First-principles data

[MACE-MPA-0 (machine-learned potential)] TaVWC3 [Imm2]: ΔE_f = -0.33 eV per atom
[GW (G0W0@PBEsol)] orthorhombic ordered Sn0.5Ge0.5Se [Pmc21], -1.5% (001) biaxial strain: calculated minimum direct energy gap = 0.974 eV
[DFT-PBE] trigonal Al3NPAs [P3m1], -2.4% (0001) biaxial strain: energy relative to the unstrained structure = 11.46 meV/atom, mean in-plane stress σ_∥ (positive = tensile) = -4.307 GPa
[DFT-PBE] cubic BaSrHf2O6 [Fm-3m], at p = 7.5 GPa: V/N = 13.9 A^3/atom
[PBEsol+D3(BJ)] α-Sn: ν_VRH = 0.292, hardness (Vickers, empirical estimate) = 3.334 GPa, aggregate compressional wave velocity V_P = 3.588 km/s, transverse wave speed c_T in a polycrystalline solid = 1.946 km/s, Debye temperature from elastic constants = 199.9 K [lab value: Debye temperature 210 K (gray); Sn (I41/amd): Poisson's ratio 0.36, longitudinal speed of sound 3.3 km/s (isotropic), transverse speed of sound 1.7 km/s (approximate); Sn (body-centred tetragonal, I41/amd): Knoop hardness 7 kgf/mm², or 0.069 GPa]
[PET-OMAD-S (machine-learned potential)] orthorhombic PbSnF4 [C2221]: V/N = 17.5 A^3/atom
[DFT-PBEsol] TiSiC2 [P3m1]: ΔE_f = -0.14 eV per atom
[LDA+U] CrMoO6, 2D sheet, strained -0.5% along both in-plane axes (remark: doubtful): ionization potential (IP) = 8.68 eV
[DFT (LDA)] trigonal VSnTe4 [P3m1] (remark: doubtful: it includes the strain energy of another functional's geometry): ΔE_f = -0.12 eV per atom
[MACE-MPA-0 (machine-learned potential)] hexagonal Ta2VN3 [P-62m] (remark: without LO-TO splitting): highest-frequency Γ mode without LO–TO splitting = 601 cm⁻¹
[DFT (r2SCAN)] RbFeTi3O8 [Cm]: largest local magnetic moment (spin contribution) = 4.100 μ_B
[DFT (LDA)] rhombohedral Zn2SnGeO6 [R3], ε_[0001] = -1%, uniaxial: directionally averaged hole effective mass (harmonic mean) = 2.314 m₀, energy relative to the unstrained structure = 0.712 meV/atom, uniaxial normal stress (compression negative) = -1.935 GPa
[DFT (LDA)] hexagonal ordered GaSe0.5S0.5 [P-6m2], -1.2% (0001) biaxial strain: calculated minimum direct energy gap = 1.360 eV
[DFT-PBEsol] GaAl2P2As [Imm2], +3% shear strain between [001] and [100]: lowest zone-center optical phonon frequency (negative if imaginary) = 97.07 cm⁻¹
[vdW-DF-cx] trigonal PdIr [P-3m1]: average DOS within approximately ±0.2 eV of the Fermi level = 1.547 states/eV per atom
[DFT-PBE] zincblende Si0.5Ge0.5: V/N = 22.1 A^3/atom
[DFT-PBEsol] trigonal Mg2Cd2Se3Te [P3m1]: ΔE_f = -0.79 eV per atom
[DFT (LDA)] tetragonal CaSe2 [I4/mmm] (remark: without LO-TO splitting): highest-frequency Γ mode without LO–TO splitting = 234 cm⁻¹
[DFT-PBEsol] hexagonal SnSb [P63/mmc] (remark: doubtful: it includes the strain energy of another functional's geometry): energy difference ΔE with respect to the P-6m2 phase = -78.18 meV/atom
[DFT-PBE] WGeSi [I4mm]: bulk modulus K = 193 GPa
[r²SCAN+D3(BJ)] CdSn2ZnO4 [Pmm2], at 6 GPa: average DOS within approximately ±0.2 eV of the Fermi level = 0.105 states/eV per atom
[DFT-PBE] magnesite (MgCO3) [R-3c], +3% biaxial strain in the (0001) plane: V/N = 10.0 A^3/atom [lab value: unstrained MgCO3 (R-3c): volume 9.29 Å³/atom (diffraction)]
[DFT (LDA)] trigonal WPbS2Se2 [P3m1]: calculated bandgap = 0.00 eV
[rigid-ion Morse (force field)] orthorhombic Ba2SiO4 [Pnma], at p = 1.5 GPa: V/N = 16.1 A^3/atom [lab value: Ba2SiO4 (Pnma) at ambient pressure: volume 15.84 Å³/atom (diffraction)]
[PBE+D3(BJ)] GeSi3C3Sn [P3m1]: V/N = 14.0 A^3/atom
[GLLB-SC] alpha-LiH2N [I-4], at 4 GPa: directionally averaged hole effective mass (harmonic mean) = 3.357 m₀
[DFT-PBEsol] tetragonal Th2BiN2 [I4/mmm]: C33 = 94.19 GPa, C44 = 25.84 GPa, ν_VRH = 0.269, aggregate compressional wave velocity V_P = 3.546 km/s, transverse wave speed c_T in a polycrystalline solid = 1.992 km/s, Debye temperature from elastic constants = 233.6 K
[DFT (r2SCAN)] tetragonal SrCaTi2O6 [I-42m], -1.2% (001) biaxial strain (remark: without LO-TO splitting): highest-frequency Γ mode without LO–TO splitting = 842 cm⁻¹
[non-SCC DFTB (tight binding)] orthorhombic tridymite (SiO2) [C2221], -2% (001) biaxial strain: V/N = 13.4 A^3/atom [lab value: unstrained SiO2 (C2221): volume 15.08 Å³/atom (diffraction)]
[DFT (r2SCAN)] rhombohedral GeSb2S4 [R3m], -1.5% (0001) biaxial strain: calculated minimum direct energy gap = 0.210 eV
[DFT-PBE] rhombohedral AgAlTe2 [R3m]: a-axis length = 4.513 Å, lattice constant c = 21.83 Å, crystal density = 5.046 g/cc, average nearest-neighbor distance ⟨d_NN⟩ = 2.657 Å
[DFT (r2SCAN)] cubic Be2Ta [Fd-3m], at p = 3 GPa: lowest zone-center optical phonon frequency (negative if imaginary) = 182.9 cm⁻¹